compound & symmetry & method & formation energy [eV per atom] & experiment \\
\hline
CuSbS$_{2}$ & No. 62 & r²SCAN & -0.27 & formation enthalpy -126.9 kJ/mol (powder, 298 K, EMF with a Cu+ solid electrolyte) \\
BaCo$_{2}$In$_{6}$Ga$_{3}$ & No. 191 & r²SCAN & -0.28 & - \\
PdPtCu$_{2}$ & No. 187 & PBEsol & -0.11 & - \\
ScVSi & No. 129 & r²SCAN & -0.69 & - \\
Na$_{2}$Sr$_{2}$Hg & No. 139 & r²SCAN & -0.25 & - \\
Cs$_{2}$RbBiO$_{4}$ & No. 59 & r2SCAN+rVV10 & -1.42 & - \\
Rb2TeI6 & Fm-3m & r2SCAN+rVV10 & -0.88 & - \\
Th$_{2}$AuSb$_{3}$ & No. 115 & r²SCAN & -0.84 & - \\
BaAg2Se2 & P-3m1 & r2SCAN+rVV10 & -1.03 & - \\
Tl$_{4}$As$_{2}$O$_{7}$ & No. 164 & r²SCAN & -1.20 & - \\
Al$_{2}$WO$_{6}$ & No. 146 & r2SCAN+rVV10 & -2.79 & - \\
YbAg$_{3}$ & No. 139 & PBE & -0.20 & - \\
LiMgPdIn & No. 216 & r²SCAN & -0.41 & - \\
Zr7Sn & P4/mmm & r²SCAN & -0.16 & - \\
AuSiP & No. 160 & r2SCAN+rVV10 & -0.21 & - \\
HfP$_{2}$ & No. 129 & PBEsol & -1.01 & - \\